Calculated properties

| compound | space group | system | observed | theory | remark | result |
|---|---|---|---|---|---|---|
| BST50 | P4/mmm, tetragonal | at 3 GPa | BaSrTi2O6 (alloy, Pm-3m): smallest direct gap = 3.96 eV (film, optical transmittance) | GGA-PBEsol | - | calculated direct gap Eg,dir 1.836 eV |
| Ge2SiN4 | Cc, monoclinic | - | - | HSE06@PBE | - | calculated direct gap Eg,dir 4.251 eV |
| trigonal selenium | - | +3% biaxial strain in the (0001) plane | unstrained Se (P3221): smallest direct gap = 1.95 eV (at an unstated temperature) | DFT-LDA | doubtful: it relaxed to a cell whose proportions differ from the given one's by over 8% | calculated direct gap Eg,dir 0.572 eV |
| NbTaK2O6 | P4mm, tetragonal | -1% biaxial strain in the (001) plane | - | GW (G0W0 from PBE) | - | calculated direct gap Eg,dir 3.763 eV |
| AlGa2InO6 | R3, rhombohedral | -4.5% biaxial strain in the (0001) plane | - | HSE06@PBE | - | calculated direct gap Eg,dir 4.816 eV |
| GaB2N2P | P3m1 | - | - | GGA-PBEsol | - | calculated direct gap Eg,dir 0.701 eV |
| 24R-silicon carbide | - | at 1.5 GPa | SiC (cubic, F-43m) at ambient pressure: smallest direct gap = 6.0 eV (300 K) | r²SCAN | - | calculated direct gap Eg,dir 3.246 eV |
| chalcopyrite-type NaPN2 | - | - | - | GGA-PBE | - | calculated direct gap Eg,dir 4.889 eV |
| cubic perovskite lead metastannate | - | - | PbSnO3 (Fd-3m): band gap = 2.8 eV (powder, UV-vis diffuse reflectance) | GGA-PBE | - | calculated direct gap Eg,dir 2.656 eV |
| AlSb | F-43m | - | smallest direct gap = 2.3 eV (300 K) | GW (G0W0 from PBEsol) | - | calculated direct gap Eg,dir 2.197 eV |
| lanthanum tantalate | I-4m2, tetragonal | - | - | GW (G0W0 from PBE) | - | calculated direct gap Eg,dir 4.431 eV |
| strontium zirconate | Pnma, orthorhombic | -3% uniaxial strain along [010] | - | DFT-LDA | - | calculated direct gap Eg,dir 3.648 eV |
| SnGeS4 | - | sheet | - | HSE06@PBE | - | calculated direct gap Eg,dir 1.920 eV |
| SnSi5Ge6 | P-4m2, tetragonal | +3.38% shear strain between [110] and [001] | - | HSE06@PBE | - | calculated direct gap Eg,dir 0.772 eV |
| ZnSn5O6 | Pmm2, orthorhombic | - | - | PBE+D3(BJ) | - | calculated direct gap Eg,dir 1.405 eV |
| ordered Mg0.5Zn0.5O | R-3m, rhombohedral | -4.5% biaxial strain in the (0001) plane, other dimensions held | Mg0.5Zn0.5O (alloy, P63mc): band gap = 4.5 eV (film) | PBE0@PBE | - | calculated direct gap Eg,dir 6.264 eV |
| TiZrSr2O6 | P4/mmm, tetragonal | - | - | DFT-LDA | - | calculated direct gap Eg,dir 2.052 eV |
| ordered HfS0.5Se1.5 | C2, monoclinic | - | HfS0.5Se1.5 (alloy, P-3m1): band gap = 1.35 eV (300 K, optical absorption edge) | HSE06@PBE | - | calculated direct gap Eg,dir 2.894 eV |
| ordered HfS1.5Se0.5 | P3m1, trigonal | +3% biaxial strain in the (0001) plane, other dimensions held | - | rev-vdW-DF2 | - | calculated direct gap Eg,dir 1.420 eV |
| manganese chromite | I4_1md, tetragonal | +1.5% biaxial strain in the (100) plane | unstrained MnCr2O4 (Fd-3m): band gap = 2.5 eV (single crystal, 10 K, optical conductivity onset from reflectivity) | HSEsol | - | calculated direct gap Eg,dir 3.833 eV; highest spin moment of any atom 4.467 μB |
| NbScMg2O6 | P4/mmm, tetragonal | - | - | r2SCAN+rVV10 | - | calculated direct gap Eg,dir 2.292 eV |
| InSe | - | sheet, +1.2% biaxial strain in its plane | - | GGA-PBE | - | calculated direct gap Eg,dir 1.325 eV |
| ordered Al0.5Ga0.5N | P3m1, trigonal | -2% biaxial strain in the (11-20) plane | - | r2SCAN+rVV10 | - | calculated direct gap Eg,dir 3.528 eV |
| Ga5P2As2Sb | Imm2 | - | - | HSE | - | calculated direct gap Eg,dir 1.327 eV |
| TaSbO5 | P2/m, monoclinic | +2.4% biaxial strain in the (001) plane | - | HSE06@PBE | - | calculated direct gap Eg,dir 2.301 eV |
| wurtzite SiGe | P63mc | +2.4% biaxial strain in the (11-20) plane, other dimensions held | - | PBE0 | - | calculated direct gap Eg,dir 1.629 eV |
| bismuth tellurochloride | P6_3mc, hexagonal | +0.75% uniaxial strain along [0001] | BiTeCl (P63mc): band gap = 0.77 eV (an absorption edge that doping may raise slightly, at 5 K, by infrared transmission, on thin flakes) | GW (G0W0 from PBE) | - | calculated direct gap Eg,dir 1.902 eV |
| rhombohedral barium titanate | - | -4.5% uniaxial strain along [0001], other dimensions held | unstrained BaTiO3 (tetragonal, P4mm): smallest direct gap = 3.05 eV (single crystal, 298 K, from k^2 extrapolation, optical absorption edge) | GW (G0W0 from PBEsol) | - | calculated direct gap Eg,dir 3.364 eV |
| ZnCdSeTe | Pm, monoclinic | +2% biaxial strain in the (001) plane, other dimensions held | - | HSE06@PBE | - | calculated direct gap Eg,dir 1.229 eV |
| gallium telluride | - | nanosheet, +4% uniaxial strain in its plane, at right angles to a shortest lattice vector | - | HSE06@PBE | - | calculated direct gap Eg,dir 2.331 eV |
| MgO | Fm-3m | - | band gap = 7.8 eV (magnesia) | GGA-PBE | - | calculated direct gap Eg,dir 4.461 eV |
| RuZrN2 | R-3m, rhombohedral | +1.5% uniaxial strain along [11-20] | - | r²SCAN | - | calculated direct gap Eg,dir 1.018 eV |